Calculated properties

* NbLaS4 [I-4m2, #119], 3 GPa: GGA-PBEsol cell parameter a 5.023 angstrom, c 12.26 angstrom, crystallographic density Dx 3.866 g/cm^3, mean distance to the closest neighbouring atom 2.447 angstrom, mean distance d_avg of the 6 nearest atoms from the La site 2.723 angstrom
* Al6PAs5 [P3m1, #156]: GFN1-xTB (tight binding) arithmetic mean of the Voigt and Reuss shear moduli 29.32 GPa, Hill-averaged Young's modulus 76.97 GPa, C11 115.0 GPa, C12 49.38 GPa, C13 41.24 GPa, C33 122.0 GPa
* NbTaNa2O6 [Amm2, #38], uniaxial strain ∥ [010]: +1.6%: GGA-PBE cell parameter a 7.882 angstrom, b-axis length 5.727 angstrom, c 5.653 angstrom, crystallographic density Dx 5.411 g/cm^3, mean distance to the closest neighbouring atom 2.035 angstrom, minimum first-shell coordination distance d_min of Ta 1.932 angstrom
* K2ClBr [R-3m, #166], +1% biaxial strain in (0001), no Poisson relaxation: GGA-PBEsol (remark: doubtful) hole conductivity effective mass (directional harmonic mean) 1.676 m₀
* Rb5SeCl3 [P-62m, #189]: LDA cell volume per atom 46 Å^3/atom
* GaBP2 [R3m]: PET-OMat-S+D3(BJ) (machine-learned potential) cell volume per atom 16 Å^3/atom
* In2NAs [R3m, #160], (0001) in-plane biaxial strain of -3%: LDA frequency of the lowest Γ-point optical mode (negative values denote imaginary frequencies) 46.32 1/cm
* La2WMoN6 [Pmm2]: GGA-PBE longest N bond length in the first coordination shell 2.014 angstrom
* B2 CuPd [Pm-3m, #221]: WC cell volume per atom 13 Å^3/atom [experiment: volume 13.34 Å³/atom (diffraction)]
* Li2TaNbO6 [I4mm], +0.75% biaxial strain in the (001) plane: BLYP strain energy per atom 1.002 meV/atom, average in-plane stress (tensile positive) 1.882 GPa
* Hg3AsSe4I, two-dimensional structure: HSE06@PBE (remark: doubtful) IP 6.2 eV
* Co3Rh [Cmmm, #65], (010) in-plane biaxial strain of +0.8%: GGA-PBEsol magnetization M 1.4 μB per atom
* Al2NiB6 [C2/m, #12]: GGA-PBE (remark: doubtful: it includes the strain energy of another functional's geometry) formation enthalpy 0.0 eV/atom
* HYO2 [Pmn21, #31]: WC frequency of the lowest Γ-point optical mode (negative values denote imaginary frequencies) 111.9 1/cm
* Al3Ga3P5As [P3m1, #156], (0001) in-plane biaxial strain of +1%: GGA-PBEsol (remark: doubtful) electron effective mass m* 0.18 m₀
* Al2LuYO6 [P-3m1, #164], (0001) in-plane biaxial strain of -1.6%: MACE-MPA-0+D3(BJ) (machine-learned potential) cell volume per atom 11 Å^3/atom
* Ni2KPBr [I4mm, #107], 4 GPa: WC cell volume per atom 18 Å^3/atom
* C2Si [P3m1, #156], (0001) in-plane biaxial strain of -3.6%: Tersoff (force field) frequency of the lowest Γ-point optical mode (negative values denote imaginary frequencies) 260.2 1/cm
* SnSiO4 [Cmmm], -0.5% uniaxial strain along [100]: PBE+D3 strain energy per atom 0.309 meV/atom, uniaxial stress (+ tensile, − compressive) -1.922 GPa
* KNaLi2Se2 [P4mm], +1% biaxial strain in the (001) plane: GW (G₀W₀@PBE) calculated E_gap 3.6 eV
* Zr6BSnSi [P-62m]: GGA-PBEsol cell volume per atom 19 Å^3/atom
* Ni6PtMn [Pmm2, #25]: r²SCAN magnetization M 1.0 μB per atom
* WZrS8 [P422, #89]: PET-OMat-S (machine-learned potential) B0 63 GPa
* CoC2N2S2, sheet, +6% uniaxial strain in its plane, at right angles to a shortest lattice vector, other dimensions held: GGA-PBEsol work function 5.1 eV